formula  symmetry  case  theory  remark  result  measured
ordered In$_{0.5}$Al$_{0.5}$S(100)  I4/mcm  11.7-Å-thick slab  hybrid DFT (HSE06)  -  calculated E$_{gap}$ 0.4 eV  -
tetragonal CsAuBr3 perovskite (100)  I4/mmm, no. 139  t_film = 7.6 Å  DFT-PBEsol  -  conduction band minimum below the vacuum level 5.0 eV  -
MgYPt$_4$Al$_2$(11$\bar{2}$0)  R$\bar{3}$m  8.6-Å-thick slab  DFT (r2SCAN)  -  specific surface energy 1.5 J/m2  -
ZrNb$_2$Si$_2$C$_5$  P3m1  Al$_{Si}$ defect (site 2 of 2), substitution level 1/8  OFR2  doubtful: it includes the strain energy of another functional's geometry  substitutional energy 0.0 eV  -
Zr$_4$GeC$_2$As(11$\bar{2}$0)  P$\bar{6}$m2  6.7-Å-thick slab  DFT (r2SCAN)  -  ⟨d$_{NN}$⟩ 2.292 Å; height difference between the highest and lowest nuclei in the film 5.783 Å; smallest interatomic separation 2.149 Å  -
Hf4RhPd  Cmmm  -  DFT-PBEsol  -  compression modulus 155 GPa  -
manganese disilicide  I4/mmm  -  DFT-PBEsol  -  compression modulus 203 GPa  -
SrCuSeF  P4/nmm  -  DFT (r2SCAN)  -  volume 18 Å³/atom  volume 18.25 Å³/atom (diffraction)